| crystal | symmetry | system | method | remark | result | experiment |
|---|---|---|---|---|---|---|
| orthorhombic PbGeO4 | Pmn21, No. 31 | - | SevenNet-0+D3(BJ) (machine-learned potential) | - | minimum optical phonon frequency ω_min at the Γ point (imaginary modes negative) 68.54 cm⁻¹ | - |
| rhombohedral GaAlSb2 | R3m, No. 160 | +1% biaxial strain parallel to (0001) | DFT (PBEsol) | - | minimum optical phonon frequency ω_min at the Γ point (imaginary modes negative) 43.82 cm⁻¹ | - |
| tetragonal RbTlMg2F6 | P4/mmm, No. 123 | - | DFT (PBE) | doubtful | orientationally averaged effective hole mass (harmonic average) 1.410 m_e | - |
| MgCdSe2 | R3m | -1% biaxial strain in the (10-10) plane | PET-MAD-S 1.6 (machine-learned potential) | - | volume 27.3 Å³ per atom | - |
| rhombohedral CsGa7 | R-3m, No. 166 | -1% [0001] uniaxial strain | r2SCAN meta-GGA | - | a-axis length 6.644 Å; length of lattice vector c 28.66 Å; ρ 5.646 g/cm³; average nearest-neighbor distance 2.713 Å; shortest Cs–X distance (X in the first shell) 3.741 Å; maximum first-shell Cs–neighbour separation r_max 4.354 Å | unstrained CsGa7 (R-3m): a = 6.62, c = 29.045 Å (diffraction) |
| tetragonal Na2Mn2PAs | P4mm, No. 99 | magnetic ordering: ferromagnetic | r2SCAN meta-GGA | - | D(E) averaged from about 0.4 eV below to about 0.4 eV above EF 0.532 states/eV per atom; spin polarization near EF -15.69 %; max. atomic spin moment ms 2.298 μ_B | - |
| cubic Co4Ti3Al | Im-3m, No. 229 | - | DFT-LDA | - | D(E) averaged from about 0.2 eV below to about 0.2 eV above EF 1.111 states/eV per atom; spin polarization near EF 10.76 %; max. atomic spin moment ms 0.265 μ_B | - |
| hexagonal WMoSe2Te2 | P-6m2, No. 187 | +0.75% [1-100] uniaxial strain | rVV10 | doubtful | orientationally averaged effective hole mass (harmonic average) 0.997 m_e | - |